First-principles data

tetragonal S3SeZn4 in P-4m2, at 16 GPa by r2SCAN meta-GGA -> change in cell volume -14.17 %
trigonal AlAsSeSi in P3m1 by r²SCAN+D3(BJ) (remark: without LO-TO splitting) -> highest phonon wavenumber at q = 0 (without LO–TO splitting) 503 cm^-1
trigonal F6KLaSn in P3 by DFT (PBEsol) -> volume 15.4 Å³ per atom
Zr3Ti3Al2Si in P-62m by DFT-LDA -> volume 17.7 Å³ per atom
cubic Pt4Si3SnTi4 in P-43m by DFT-LDA -> electron effective mass m* 0.57 mₑ
YSH in P63/mmc, +1% biaxial strain in the (11-20) plane by SCAN+rVV10 -> volume 15.2 Å³ per atom
cubic FeSi in Pm-3m, at 12 GPa by r2SCAN meta-GGA (remark: without LO-TO splitting) -> highest phonon wavenumber at q = 0 (without LO–TO splitting) 376 cm^-1; vs expt.: FeSi (cubic B20, P213) at ambient pressure: highest zone-centre phonon 436 cm⁻¹ (Raman scattering)
As3AlN3Sb in Cm by DFT (PBEsol) -> volume 16.2 Å³ per atom
trigonal Be3S5SeZn3 in P3m1, +1% biaxial strain in the (0001) plane by r2SCAN meta-GGA -> strain along the (0001) plane normal -0.475 %
orthorhombic C4N6 in Cmce, at 2 GPa by HSE06+D3(BJ) -> lowest zone-center optical phonon frequency (negative if imaginary) 80.18 cm^-1
tetragonal AuTa4 in I4/m, +1% biaxial strain in the (110) plane by EAM (force field) -> lowest zone-center optical phonon frequency (negative if imaginary) 86.43 cm^-1
orthorhombic Mg2Se4TeZn3 in Imm2, at 4 GPa by r2SCAN meta-GGA -> lowest zone-center optical phonon frequency (negative if imaginary) 40.31 cm^-1, ⟨ε∞⟩ 5.671, directionally averaged long-wavelength refractive index 2.381
Zr2CuAs4 in P-4m2 by DFT (PBEsol) -> B0 121 GPa
hexagonal MgSe2Sn in P63mc, -0.8% uniaxial strain along [1-100] by DD-PBE0 -> calculated band gap 1.53 eV
orthorhombic Ca2CuO3 in Immm by DFT-LDA -> mean density of states in a window of roughly ±0.2 eV centred on EF 0.112 states/eV per atom
monoclinic AlInTe3 in P21/m by HSE06 hybrid DFT -> volume 38.0 Å³ per atom
hexagonal AlAsCa3O3 in P63/mmc by BLYP -> electron effective mass m* 0.17 mₑ
tetragonal C2CuNa in P4/mmm, +0.5% uniaxial strain along [100] by GW (G0W0 from r²SCAN) -> calculated band gap 2.05 eV
cubic FeGaMnNi in F-43m by r2SCAN meta-GGA -> a 5.718 Å, volumetric mass density 8.498 g/cm3, average nearest-neighbor distance ⟨dNN⟩ 2.476 Å, minimum first-shell coordination distance d_min of Mn 2.476 Å, longest Mn–X distance (X = first-shell neighbor) 2.476 Å; vs expt.: a = 5.799 Å (powder X-ray diffraction)
TaNiSi in F-43m, +1% biaxial strain in the (001) plane by DFT (PBEsol) -> intrinsic resistivity at 300 K 61.5 μΩ-cm
monoclinic Hf5S4Zr3 in Cm by DFT (PBEsol) -> B0 139 GPa
rhombohedral O6S2Sr in R3 by r²SCAN+D3(BJ) -> formation energy from the elements -1.90 eV/atom
Ga4As3P in Cm by HSE06 hybrid DFT (remark: doubtful: it includes the strain energy of another functional's geometry) -> energy relative to the composition-weighted average of GaAs and GaP in their P63mc forms 6.657 meV per atom
TiTaNbRu3 in P4mm by DFT (PBEsol) -> B0 244 GPa